DFT results

When O₄SnSr₂ (110) (Cmce) (13.0 Å film) is calculated with WC, the calculated minimum direct band gap is 2.235 eV. In the lab, bulk O4SnSr2 (Cmce) shows an optical gap of 4.6 eV (roughly, at an unstated temperature, by optical absorption).